Simulation summary

crystal  space group  case  lab value  theory  result
InGa<sub>2</sub>AsSb<sub>2</sub>  I-4m2  uniaxially strained by +1% along [100]  -  DFT-LDA  volume 27.9 Å³/atom
In<sub>3</sub>P<sub>2</sub>Sb  I-4m2  at p = 1.5 GPa  -  GGA-PBEsol  lowest optical phonon at the zone centre (negative if imaginary) 35.61 cm⁻¹
rock-salt MgSe  Fm-3m  -1.2% biaxial strain in the (111) plane  -  PBE+D4  energy relative to the unstrained cell 2.734 meV/atom; mean in-plane stress, positive in tension -1.806 GPa
MgSiN<sub>2</sub>  P3m1  -  MgSiN2 (Pna21): bulk modulus 184 GPa (powder)  DFT-LDA  bulk modulus 162 GPa